Computed values

According to PET-OMat-S (machine-learned potential), Ti6AgSn (P-6m2) has a volume per atom of 17.7 Å³/atom.
According to DFT (r2SCAN), FeRh4 (I4/m) (remark: not the ground state) has a volume per atom of 13.6 Å³/atom.
According to mBEEF, ZrV₂N₃ (P4/nmm, tetragonal) has a volume per atom of 10.0 Å³/atom.
According to MACE-MPA-0 (machine-learned potential), TiHfMoSi₆ (P2, monoclinic) has a volume per atom of 14.6 Å³/atom.
According to DFT (PBEsol), Hg₃BiClI₂ (Pm, monoclinic) has a volume per atom of 36.5 Å³/atom.
At the hybrid DFT (HSE06) level, AgCu2VSe4 (P-42m) shows a volume per atom of 25.0 Å³/atom.
At the DFT (r2SCAN) level, scheelite-type YVO4 (I41/a) shows a volume per atom of 11.8 Å³/atom. In experiments on YVO4 (I41/amd), the volume is 13.28 Å³/atom (diffraction).
At the hybrid DFT (HSE06) level, Rb₂ZrClI₃Br₂ (Cm, monoclinic) (uniaxial strain ε = +2% along [001]) shows a volume per atom of 41.3 Å³/atom.